DFT results

RbAgS3, (001) film, about 10 Å thick (on the ordered crystal's own axes), with O for the outermost S; vdW-DF2; calculated electronic band gap 1.09 eV
Sc5CuZn4 (No. 123); r²SCAN; calculated electronic band gap 0.00 eV
HfPt2, (101) film, about 13 Å thick ({301} on the underlying tetragonal axes), with Cu for the outermost Pt; PBEsol; calculated electronic band gap 0.00 eV
RuCuZn2, (110) film, about 8 Å thick, with Pd for the outermost Cu; r²SCAN; calculated electronic band gap 0.00 eV
Ti4VPd3 (No. 123); HSE12; calculated electronic band gap 0.00 eV
FePbO3 (No. 148), free-standing 2D crystal, 1 ML; r2SCAN+rVV10; calculated electronic band gap 0.00 eV
(100) BaMg2Ga6 surface (No. 71), 4.3 Å thick film; r2SCAN+SOC; calculated electronic band gap 0.00 eV
(100) Pt2AgB surface (No. 11), 11.2 Å thick film; HSE06; calculated electronic band gap 0.00 eV
YScCu (I4mm), (110) surface, 14.1 Å film; HSE06; calculated electronic band gap 0.00 eV
W2Co3Cu2Ni (No. 5); r²SCAN; calculated electronic band gap 0.00 eV
YScPd2, (110)-oriented slab, ≈7 Å thick, Pd → Pt substitution at the outermost Pd sites; WC; calculated electronic band gap 0.00 eV
(10-10) Sc6RuGe2 surface (No. 189), 18.7 Å thick film; r²SCAN; calculated electronic band gap 0.00 eV
(100) SrTeF6 surface (No. 12), 8.9 Å thick film; r²SCAN; calculated electronic band gap 5.56 eV
Cr4Ga (I4/m), (110) surface, 9.0 Å film; r²SCAN; calculated electronic band gap 0.00 eV
Nb2IrPdSi2 (Pmc21), (010) surface, 14.6 Å film; HSE06; calculated electronic band gap 0.00 eV
(100) BaPtSi3 surface (No. 107), 4.4 Å thick film; HSE06; calculated electronic band gap 0.00 eV [lab value: bulk BaPtSi3 (I4mm): band gap = 0 eV (a metal, no gap)]
(010) cadmium stannate surface (No. 55), 9.9 Å thick film; HISS; calculated electronic band gap 2.98 eV
V4AgS8 (No. 119); HSE06; calculated electronic band gap 0.00 eV
(010) Sn5S6 surface (No. 12), 11.2 Å thick film; r2SCAN+D3(BJ); calculated electronic band gap 0.65 eV
HfFe2Ni3 (Imm2); HSE12s (remark: doubtful: the cell isn't fully relaxed); calculated electronic band gap 0.00 eV
Mg3Rh2Cu (No. 123); r²SCAN; calculated electronic band gap 0.00 eV
BiGaO3 (R-3), (11-20) surface, 7.8 Å film; HSE06; calculated electronic band gap 4.33 eV
(100) YbNi2Si2 surface (No. 139), 5.8 Å thick film; HSE06; calculated electronic band gap 0.00 eV
(100) KLi2F3 surface (No. 139), 9.4 Å thick film; r²SCAN; calculated electronic band gap 6.96 eV
(100) LaPt2Ge surface (No. 62), 3.8 Å thick film; HSE06; calculated electronic band gap 0.00 eV
AgNO3 (P21212); HSE06; calculated electronic band gap 3.94 eV
(10-10) BaCu2Al surface (No. 166), 3.7 Å thick film; HSE06; calculated electronic band gap 0.00 eV
InTaOBr4 (No. 5), free-standing 2D crystal, 1 ML; HSE06; calculated electronic band gap 1.68 eV
(110) Sc5Pd4Zn surface (No. 123), 6.9 Å thick film; PBEsol; calculated electronic band gap 0.00 eV
In8Al4P6Sb5As (No. 8); HSE06; calculated electronic band gap 0.17 eV
(100) Mo3CrC4 surface (No. 44), 7.1 Å thick film; BLYP; calculated electronic band gap 0.00 eV
Ca5Au2 (No. 15); r2SCAN+D3(BJ)-ATM; calculated electronic band gap 0.00 eV